DFT results

- zirconium dibromide (R-3): rev-vdW-DF2 (remark: not checked against measurements; has imaginary modes; open d shells are described poorly without a U) formation enthalpy (from solid Zr and Br₂ gas) -1.48 eV/atom
- Mo3Si (Pm-3n): r2SCAN+rVV10 on rescaled r2SCAN geometries formation enthalpy -0.34 eV/atom; vs experiment: formation enthalpy -125.2 kJ/mol (298 K, combustion calorimetry)
- CoSb2-type rhodium diphosphide: RPBE//rev-vdW-DF2 (remark: not checked against measurements) formation enthalpy (from solid Rh and black phosphorus) -0.66 eV/atom
- WCl5 (C2/m): rev-vdW-DF2 (remark: not checked against measurements; open d shells are described poorly without a U) formation enthalpy -1.01 eV/atom; vs experiment: formation enthalpy -515 kJ/mol (298 K)
- C11b tungsten disilicide: rev-vdW-DF2 in VASP formation enthalpy -0.31 eV/atom; vs experiment: formation enthalpy -22 kcal/mol (C11 tetragonal)
- Zn₅V₄ (I4/mmm): optB88-vdW//rev-vdW-DF2 (remark: not checked against measurements) formation enthalpy -0.05 eV/atom
- V₃B₂ (P4/mbm): optB88-vdW//rev-vdW-DF2 (remark: not checked against measurements) formation enthalpy -0.70 eV/atom; vs experiment: formation enthalpy -72.6 kcal/mol (298 K)
- TiCl4 (P21/c): optB88-vdW//rev-vdW-DF2 (remark: not checked against measurements; has imaginary modes) formation enthalpy -1.83 eV/atom
- anti-ReO3 copper nitride: r2SCAN+rVV10//rev-vdW-DF2 (remark: not checked against measurements) formation enthalpy 0.24 eV/atom; vs experiment: formation enthalpy 17.8 kcal/mol (298 K)
- Ni5Al3 (Cmmm): rev-vdW-DF2 formation enthalpy -0.57 eV/atom
- AlIr (Pm-3m): DFT-r2SCAN formation enthalpy -1.07 eV/atom; vs experiment: formation enthalpy -185.5 kJ/mol (powder, direct synthesis calorimetry)
- scandium iodide (R-3): RPBE//rev-vdW-DF2 (remark: not checked against measurements) formation enthalpy (from solid Sc and I₂ gas) -1.26 eV/atom
- palladium(II) fluoride (Pbca): optB88-vdW//rev-vdW-DF2 (remark: not checked against measurements; counts from a falsely ferromagnetic state of an element; open d shells are described poorly without a U) formation enthalpy -1.25 eV/atom; vs experiment: PdF2 (phase not stated): formation enthalpy -112 kcal/mol (298 K)
- Nb4N5 (I4/m): r2SCAN+rVV10//rev-vdW-DF2 (remark: not checked against measurements) formation enthalpy -1.30 eV/atom
- gamma′-trinickel aluminide: rev-vdW-DF2 formation enthalpy -0.44 eV/atom; vs experiment: formation enthalpy -36.6 kcal/mol, or -0.397 eV/atom (L1_2)
- Pd₁₅P₂ (R-3): optB88-vdW//rev-vdW-DF2 (remark: not checked against measurements; counts from a falsely ferromagnetic state of an element) formation enthalpy (from solid Pd and black phosphorus) -0.23 eV/atom